Calculated properties

luzonite Ga$_3$AlAs$_4$ (space group P$\bar{4}$3m, cubic) by PET-MAD-S 1.6 (machine-learned potential) => directionally averaged lattice thermal conductivity κ$_L$ at 300 K 32.06 W/m-K, average lattice thermal conductivity of the isotopically pure crystal at 300 K 32.67 W/m-K
C (space group Fd-3m), -1% biaxial strain in the (001) plane by PET-OMAD-S+D3(BJ) (machine-learned potential) => directionally averaged lattice thermal conductivity κ$_L$ at 300 K 2291 W/m-K, lattice thermal conductivity κ$_⊥$ (normal to c) at 300 K 2283 W/m-K, c-axis phonon thermal conductivity κ$_{ph}$ at T = 300 K 2306 W/m-K, average lattice thermal conductivity of the isotopically pure crystal at 300 K 3033 W/m-K [observed: unstrained C (Fd-3m): thermal conductivity 2200 W/(m K) (300 K); unstrained C (diamond, Fd-3m): thermal conductivity 2000 W/(m K) (293 K), thermal conductivity 2000 W/(m K)]
KLiTe (space group P4/nmm, tetragonal), pressure: 2 GPa by PET-OMat-S (machine-learned potential) => directionally averaged lattice thermal conductivity κ$_L$ at 300 K 3.479 W/m-K, lattice thermal conductivity κ$_⊥$ (normal to c) at 300 K 4.204 W/m-K, c-axis phonon thermal conductivity κ$_{ph}$ at T = 300 K 2.027 W/m-K, average lattice thermal conductivity of the isotopically pure crystal at 300 K 3.656 W/m-K
MgZn$_2$S$_3$ (space group P3m1, trigonal) by PET-OMAD-S (machine-learned potential) => directionally averaged lattice thermal conductivity κ$_L$ at 300 K 16.85 W/m-K, lattice thermal conductivity κ$_⊥$ (normal to c) at 300 K 18.45 W/m-K, c-axis phonon thermal conductivity κ$_{ph}$ at T = 300 K 13.65 W/m-K, average lattice thermal conductivity of the isotopically pure crystal at 300 K 17.55 W/m-K
InAlSb$_2$ (space group P$\bar{4}$m2, tetragonal), -0.75% biaxial strain parallel to (001) by PET-OMAD-S (machine-learned potential) => directionally averaged lattice thermal conductivity κ$_L$ at 300 K 12.77 W/m-K, lattice thermal conductivity κ$_⊥$ (normal to c) at 300 K 13.44 W/m-K, c-axis phonon thermal conductivity κ$_{ph}$ at T = 300 K 11.42 W/m-K, average lattice thermal conductivity of the isotopically pure crystal at 300 K 12.84 W/m-K
zinc-blende ZnSe by GGA-PBEsol => directionally averaged lattice thermal conductivity κ$_L$ at 300 K 19.39 W/m-K, average lattice thermal conductivity of the isotopically pure crystal at 300 K 20.41 W/m-K [observed: thermal conductivity 0.19 W/(cm K), or 19 W/(m K) (298 K)]
CaZn$_2$As$_2$ (space group P$\bar{3}$m1, trigonal) by PET-OMAD-S+D3(BJ) (machine-learned potential) => directionally averaged lattice thermal conductivity κ$_L$ at 300 K 5.303 W/m-K, lattice thermal conductivity κ$_⊥$ (normal to c) at 300 K 5.918 W/m-K, c-axis phonon thermal conductivity κ$_{ph}$ at T = 300 K 4.072 W/m-K, average lattice thermal conductivity of the isotopically pure crystal at 300 K 5.360 W/m-K
hexagonal InGaO$_3$, pressure: 3 GPa by PET-MAD-S 1.6+D3(BJ) (machine-learned potential) => directionally averaged lattice thermal conductivity κ$_L$ at 300 K 26.96 W/m-K, lattice thermal conductivity κ$_⊥$ (normal to c) at 300 K 28.20 W/m-K, c-axis phonon thermal conductivity κ$_{ph}$ at T = 300 K 24.48 W/m-K, average lattice thermal conductivity of the isotopically pure crystal at 300 K 27.10 W/m-K